Computed values

Within PBEsol, rock-salt CdTe (Fm-3m) is found to have an atomic volume of 27.1 Å3/atom. When CdTe (F-43m) is measured, the volume is 34.01 Å³/atom (diffraction).

Within PBE, La3Ru8B6 (Fmmm) is found to have an atomic volume of 14.2 Å3/atom.